Simulation summary

* ZnSc2O4 in Fd-3m, No. 227: r2SCAN calculated minimum direct energy gap 3.662 eV
* GeSiCSn in Pmm2, No. 25, under 4 GPa pressure: rev-vdW-DF2 calculated energy gap 0.00 eV
* Hg2Sb2Te5 in P-3m1, No. 164, P-3m1-type order, 43% pairs of dissimilar atoms: PET-MAD-S 1.6 (machine-learned potential) cell volume per atom 31.9 Å3/atom
* Al3PAs2 in P3m1, No. 156: r²SCAN+rVV10 electron effective mass 0.32 m_e
* K2NiGeO4 in Pc: PBE+U length of lattice vector a 5.478 Å, b lattice parameter 5.497 Å, cell length c 10.05 Å, ∠(a, c) of the conventional cell 123.0 degrees
* 3R-molybdenum diselenide, +2% biaxial strain in (0001), no Poisson relaxation: LDA elastic strain energy 10.56 meV atom⁻¹, average in-plane normal stress (+ tensile, − compressive) 4.513 GPa
* Pb2Pd in I4/mmm, No. 139: PET-OMat-S (machine-learned potential) (remark: doubtful: it includes the strain energy of another functional's geometry) E_form -0.15 eV atom⁻¹
* manganese ferrite (MnFe2O4) in F-43m, No. 216: PBEsol cell volume per atom 10.2 Å3/atom; vs measured: MnFe2O4 (Fd-3m): volume 10.96 Å³/atom (diffraction)
* Cs3ClBr2 in P-6m2: PBEsol+D3(BJ) min. optical phonon freq. at Γ (imag. as negative) 37.16 cm^-1
* Ir3Ag3Sb2 in P4mm, No. 99: PBEsol E_form 0.19 eV atom⁻¹
* niobium monocarbide (NbC) in P-6m2, No. 187: PBE (remark: without LO-TO splitting) ω_max(Γ) 485 cm^-1; vs measured: NbC (Fm-3m): zone-centre TO phonon 17 THz (zone-centre optical mode, TO and LO not distinguished)
* bismuth scandate (BiScO3) in P4mm, No. 99: rev-vdW-DF2 cell volume per atom 14.5 Å3/atom; vs measured: BiScO3 (C2): volume 13.73 Å³/atom (diffraction)
* indium arsenide (InAs), ε_biax = -1.5% in the (001) plane: MACE-MPA-0 (machine-learned potential) elastic strain energy 2.290 meV atom⁻¹, average in-plane normal stress (+ tensile, − compressive) -0.830 GPa
* AsSbSeTe2 in Imm2, No. 44: PBEsol density 6.616 g/cm3, average nearest-neighbor distance 2.926 Å, length of lattice vector a 4.215 Å, b lattice parameter 5.979 Å, cell length c 21.14 Å, mean As-site bond distance (CN = 6) 2.956 Å
* hexagonal hafnium diboride: r2SCAN cell volume per atom 9.9 Å3/atom; vs measured: volume 9.90 Å³/atom (diffraction)
* Ag2BiO3 in Pc, +2.25% shear strain between [100] and [010]: mBJ calculated energy gap 1.22 eV; vs measured: unstrained Ag2BiO3 (orthorhombic Pnn2): band gap 1.25 eV (ceramic, spectroscopic ellipsometry)
* NbAlC2 in P4/mmm: TPSS cell volume per atom 10.6 Å3/atom
* 10H-SiC in P3m1, +1% uniaxial strain along [1-100]: GFN1-xTB (tight binding) electron effective mass 0.61 m_e; vs measured: unstrained SiC (α, P63mc): electron mass 0.6 m_e (averaged effective mass)
* WSiGe in P3212, No. 153, -1.5% uniaxial strain parallel to [0001]: PBEsol min. optical phonon freq. at Γ (imag. as negative) 129.2 cm^-1
* ordered Ge0.5Sn0.5O2 in I41md, No. 109: PBEsol+U calculated energy gap 0.48 eV
* ordered Hg0.5Zn0.5S in P3m1, No. 156, under 8 GPa pressure: LDA change in cell volume -8.724 %
* CuAg7O4 in R-3m, +2% biaxial strain in the (10-10) plane, other dimensions held: CHGNet 0.3.0 (machine-learned potential) elastic strain energy 4.990 meV atom⁻¹, average in-plane normal stress (+ tensile, − compressive) 2.129 GPa
* ordered Si0.5Ge0.5 in Cm, No. 8, ε_biax = +1.6% in the (001) plane: PBE elastic strain energy 6.079 meV atom⁻¹, average in-plane normal stress (+ tensile, − compressive) 2.708 GPa
* Rb3MgFe2F9 in P63/mmc: PBE+U cell volume per atom 15.3 Å3/atom